According to PBEsol, B2 AuMg (space group Pm-3m) (remark: doubtful) has a Fermi velocity averaged over the Fermi surface of 13.45 10⁵ m/s.

Experimentally, MnTe (P63/mmc) has an ordered moment of 4.62 μB (for Mn, at 2 K, by neutron diffraction, on a single crystal). According to WC, hexagonal MnTe (space group P63/mmc) (biaxially strained by +2% in the (0001) plane, cell otherwise fixed) has a Fermi velocity averaged over the Fermi surface of 3.174 10⁵ m/s and a largest local magnetic moment (spin contribution) of 3.870 Bohr magnetons.

According to PBE, rhombohedral Eu2SSe (space group R-3m) has a Fermi velocity averaged over the Fermi surface of 1.423 10⁵ m/s and a largest local magnetic moment (spin contribution) of 6.581 Bohr magnetons.

According to LDA, cubic NbN (space group Fm-3m) has a Fermi velocity averaged over the Fermi surface of 9.029 10⁵ m/s.

According to r2SCAN, hexagonal HfTiN2 (space group P-6m2) (under +2.25% shear between [11-20] and [1-100]) (remark: doubtful) has a Fermi velocity averaged over the Fermi surface of 4.205 10⁵ m/s.

According to WC, cubic ReO3 ((110)-plane biaxial strain: +1.5%) has a Fermi velocity averaged over the Fermi surface of 8.581 10⁵ m/s, a strain energy per atom of 8.253 meV atom⁻¹ and a mean in-plane stress σ∥ (positive = tensile) of 6.472 GPa.

According to r2SCAN, hexagonal ZrN (space group P63/mmc) (remark: doubtful) has a Fermi velocity averaged over the Fermi surface of 4.662 10⁵ m/s.

At the PBE level, α′-Ag3In (space group Pm-3m) shows a Fermi velocity averaged over the Fermi surface of 11.80 10⁵ m/s.

According to revPBE+D3, rhombohedral HgGaTe2 (space group R-3m) has a Fermi velocity averaged over the Fermi surface of 10.88 10⁵ m/s.

According to LDA, hexagonal HfZrN2 (space group P-6m2) (remark: doubtful) has a Fermi velocity averaged over the Fermi surface of 4.650 10⁵ m/s.

According to PBEsol, orthorhombic ZrGe (space group Cmcm) (remark: doubtful) has a Fermi velocity averaged over the Fermi surface of 3.949 10⁵ m/s.

According to revPBE+D3(BJ), tetragonal AuIn (space group P4/mmm) (uniaxial strain ∥ [001]: +2%) (remark: doubtful) has a Fermi velocity averaged over the Fermi surface of 12.27 10⁵ m/s.

At the r²SCAN+rVV10 level, tetragonal InAl2 (space group I4/mmm) (external pressure of 8 GPa) (remark: doubtful) shows a Fermi velocity averaged over the Fermi surface of 12.28 10⁵ m/s.

According to r²SCAN+D3(BJ)-ATM, cubic LiIn3 (space group Pm-3m) (remark: doubtful) has a Fermi velocity averaged over the Fermi surface of 12.85 10⁵ m/s.

According to revPBE, cubic AgAu2Sn (space group F-43m) has a Fermi velocity averaged over the Fermi surface of 9.418 10⁵ m/s.

According to LDA, rhombohedral BePbSTe (space group R3m) has a Fermi velocity averaged over the Fermi surface of 11.27 10⁵ m/s.

At the rVV10 level, rhombohedral DySnPBr (space group R3m) shows a Fermi velocity averaged over the Fermi surface of 1.170 10⁵ m/s and a largest local magnetic moment (spin contribution) of 4.338 Bohr magnetons.

At the MS2 level, rhombohedral Sb (external pressure of 6 GPa) shows a Fermi velocity averaged over the Fermi surface of 8.062 10⁵ m/s.

At the PBEsol level, tetragonal AuTlTe2 (space group I-4m2) ((001)-plane biaxial strain: -0.75%) shows a Fermi velocity averaged over the Fermi surface of 6.601 10⁵ m/s, a strain energy per atom of 0.452 meV atom⁻¹ and a mean in-plane stress σ∥ (positive = tensile) of -0.328 GPa.

At the r2SCAN level, tetragonal Al2Cd (space group I4/mmm) shows a Fermi velocity averaged over the Fermi surface of 13.98 10⁵ m/s.

According to r2SCAN, tetragonal Ni2SiGe (space group P4/mmm) (remark: doubtful) has a Fermi velocity averaged over the Fermi surface of 5.756 10⁵ m/s.

According to vdW-DF-cx, MgGePAs (space group R3m) (remark: doubtful) has a Fermi velocity averaged over the Fermi surface of 3.155 10⁵ m/s.

According to optB88-vdW, PtCoOSe (space group R3m) (+1.5% uniaxial strain along [1-100]) has a Fermi velocity averaged over the Fermi surface of 3.211 10⁵ m/s, a strain energy per atom of 0.989 meV atom⁻¹ and a uniaxial tensile stress (negative in compression) of 1.658 GPa.

At the RPBE level, CuHf (space group Pm-3m) shows a Fermi velocity averaged over the Fermi surface of 2.441 10⁵ m/s and a largest local magnetic moment (spin contribution) of 0.000 Bohr magnetons.

At the PBE level, trigonal Nb2CN (space group P3m1) (uniaxial strain ∥ [1-100]: -1%) (remark: doubtful) shows a Fermi velocity averaged over the Fermi surface of 3.261 10⁵ m/s.

At the PBE level, hexagonal V2CO (space group P-6m2) shows a Fermi velocity averaged over the Fermi surface of 2.143 10⁵ m/s.

According to PBE, CsCl-type IrAl has a Fermi velocity averaged over the Fermi surface of 4.345 10⁵ m/s.

At the PBE level, AuAgSn (space group R3m) (remark: doubtful) shows a Fermi velocity averaged over the Fermi surface of 9.228 10⁵ m/s.

At the MS2 level, RhAl (space group P63/mmc) (remark: doubtful) shows a Fermi velocity averaged over the Fermi surface of 4.777 10⁵ m/s.

Experimentally, TbH2 (Fm-3m) has an ordered moment of 7.6 μB (for Tb, 4.6 K, neutron diffraction). According to LDA (VWN), cubic TbH2 (remark: not the ground state) has a Fermi velocity averaged over the Fermi surface of 0.474 10⁵ m/s, a spin polarization around the Fermi energy of -93.86 % and a largest local magnetic moment (spin contribution) of 5.869 Bohr magnetons.

According to PBE, dhcp Al (space group P63/mmc) (remark: doubtful) has a Fermi velocity averaged over the Fermi surface of 13.03 10⁵ m/s.

In the lab, CeSb (Fm-3m) shows an ordered moment of 2.06 μB (NaCl structure, for Ce). At the PBE level, B1 CeSb shows a Fermi velocity averaged over the Fermi surface of 0.701 10⁵ m/s and a largest local magnetic moment (spin contribution) of 0.673 Bohr magnetons.